First-principles data

When B3 C3 Ca1 [R3m] is calculated with PBEsol, the lattice constant a is 6.518 angstrom and the unit cell dimension c is 5.658 angstrom.
When TaSiC2 [P3m1] is calculated with PBE, the density of states within about 0.4 eV of the Fermi energy is 0.251 states/eV per atom.
When the (0001) surface plane of covellite CuS [P6₃/mmc] (13.5 Å slab) is calculated with PBE, the vacuum work function is 3.75 eV.
We ran LDA on Bi1 F4 Na1 [R3̄m] and found that its V/N is 14.0 Å³ per atom.
When iodine-site tellurium in Ba1 I1 O2 Sc1 [C2/c] (1 in every 6 substituted) is calculated with PBEsol, the net μ_spin per cell is 1 Bohr magnetons and the highest spin moment of any atom is 0.553 Bohr magnetons.
When Li4SrP2 [R-3m] is calculated with PBEsol, the lattice constant a is 4.252 angstrom, the unit cell dimension c is 23.26 angstrom, the density ρ is 2.425 g/cm^3, the mean nearest-neighbour distance is 2.585 angstrom and the minimum distance between any two atoms is 2.466 angstrom.
We ran PBE+D3(BJ) on ordered CeAlGe₀.₅Si₀.₅ [Imm2] and found that its net magnetic moment μ is 0.28 μ_B/atom.
We ran PW91 on a sheet of HfSeTe [P3m1] (2 layers) and found that its density of states within about 0.2 eV of the Fermi energy is 0.214 states/eV per atom.
When the (101̄0) surface plane of Mo1 N1 [P6₃/mmc] (12.4 Å slab) is calculated with r²SCAN, the density of states within about 0.2 eV of the Fermi energy is 0.502 states/eV per atom.
When Cu1 La1 O1 Se1 [P4/nmm] is calculated with r²SCAN, the lattice constant a is 4.055 angstrom and the unit cell dimension c is 8.815 angstrom. When it is measured, a = 4.066, c = 8.812 Å.
We ran MS2 on a 2D slab of S2 Se2 Sn1 Ti1 [P2/m] (1 layer thick) and found that its vacuum work function is 5.92 eV.
We ran revPBE on a 2D slab of S3 Sb2 [R3̄m] (layer count 2) and found that its calculated minimum direct band gap is 0.540 eV. As measured, bulk S3 Sb2 (Pnma) has a smallest direct gap of 1.72 eV (single crystal, optical absorption).